PBEsol, from the optical spectrum gives B2 PdLu (wavelength: 633, thickness: 10) a plasma energy of the free electrons of 6.97 eV.

DFT (r2SCAN) gives orthorhombic GaLaO3 (space group Pnma) a density of 7.21 g/cm³, an energy above competing phases of -16 meV/atom and a cohesive energy of 6.02 eV/atom. When it is measured, the density is 7.208 g/cm³ (perovskite, from unit-cell volume).

r2SCAN+rVV10 gives RbAlS8 (space group I-4) a volume of 28.6 Å³ per atom.

DFT (r2SCAN) gives Mg3Pt4Sb4 (space group P-43m) a volume of 22.0 Å³ per atom.

DFT (r2SCAN) predicts that HoAg2Ga (space group Fm-3m) (remark: 4f moments left out) has a magnetic moment of 0.00 μB per atom.

DFT (r2SCAN) predicts that Ce2ZrO6 (space group P-3m1) has a density of 6.85 g/cm³, an energy above competing phases of 46 meV/atom and a cohesive energy of 7.09 eV/atom.

r2SCAN+rVV10 predicts that tetragonal sodium lithium telluride (NaLiTe) (space group P4/nmm) has a bulk modulus of 26 GPa.

r2SCAN with spin-orbit coupling predicts that rhombohedral lithium iridium germanide (Li3IrGe) (space group R3m) has a mean spin splitting at the Fermi level in r2SCAN of 239 meV.

hybrid DFT (HSE06) predicts that GeSi (space group P63mc) has a magnetic moment of 0.00 μB per atom.

r2SCAN+rVV10 gives Fr2LiVO4 (space group Cmc21) a volume of 19.3 Å³ per atom.

DFT (r2SCAN) gives monoclinic Ca3Li4Si2N6 (space group C2/m) a density of 2.87 g/cm³, an energy above competing phases of -28 meV/atom and a cohesive energy of 4.53 eV/atom.

DFT (r2SCAN) predicts that orthorhombic thorium molybdenum boride (ThMoB4) (space group Cmmm) has a density of 9.02 g/cm³, an energy above competing phases of -18 meV/atom, a cohesive energy of 6.66 eV/atom and a states at Fermi level of 0.33 per eV per atom. Experiment gives ThMoB4 (Cmmm) a density of 9.05 g/cm³ (X-ray density, X-ray diffraction).

DFT (r2SCAN) gives chalcopyrite GaLiTe2 (space group I-42d) a calculated band gap of 2.08 eV. Measurements on it find a band gap of 2.41 eV.

DFT (r2SCAN) gives orthorhombic scandium molybdenum carbide (ScMoC2) (space group Cmcm) a root-mean-square Fermi velocity of 3.54 10⁵ m/s.

DFT (r2SCAN) gives tetragonal Au-Zn-Sn compound Au2Zn2Sn (space group I4/mmm) a share of sunlight that a flat surface absorbs of 23 %, a plasmonic quality −ε1/ε2 at 633 nm of 0.97, a reflectance at 633 nm of 74 %, a transmittance of daylight through a film 10 nm thick of 19 %, a contrast of the reflectance between polarisations at 633 nm of 16 points and a ratio of the second-greatest to the greatest of the three principal plasma energies of 1.

r2SCAN, for the best-conducting or the mean polarisation predicts that tetragonal barium palladium silicide (BaPd2Si2) (space group I4/mmm) has an energy of the lowest plasmon for the best-conducting or the mean polarisation of 11.91 eV.